Simulation summary

formula  symmetry  case  functional  atomic volume [A^3/atom]  measured
MgAl2Se4  Fd-3m  -  PET-OMAD-S (machine-learned potential)  22.0  -
PdSn2  Fm-3m  -3% uniaxial strain along [001]  PBEsol  22.2  unstrained PdSn2 (I41/acd): volume 21.37 Å³/atom (diffraction)
Nb6Cu3Ag  Amm2  -2.25% isotropic strain within the (010) plane  HSE06  15.7  -
Ta2NiPdAl2  C2/m  -  SevenNet-l3i5 (machine-learned potential)  15.1  -
millerite (nickel sulphide)  -  -  PET-OMAD-S (machine-learned potential)  13.2  volume 13.96 Å³/atom (diffraction)
hexagonal zinc metatitanate  -  -  LDA+U  10.1  -
In3GaSe3S  R3m  -  HSE06+D3(BJ)  26.3  -
SnSi7  R3  +3% isotropic strain within the (0001) plane  GFN1-xTB (tight binding)  21.4  -
NbW6  R-3m  -  r2SCAN  16.1  -
Pb2CrSbO6  C2/m  -  HSE06  12.4  -
GeSi3  I-42d  uniaxial strain ∥ [100]: +3%  GFN1-xTB (tight binding)  22.8  -
Y2Sc2As3S  Cmmm  -  PET-OMAD-S (machine-learned potential)  21.3  -
SrMg2TeO6  R-3  at 5 GPa  r2SCAN+D4  12.2  -
CsRbTe  P42/mmc  -  PET-OMAD-S (machine-learned potential)  53.5  -
SnGe  Cm  -  LDA  27.2  -
PtNi2Al3  P4/mmm  -  PBEsol  12.6  -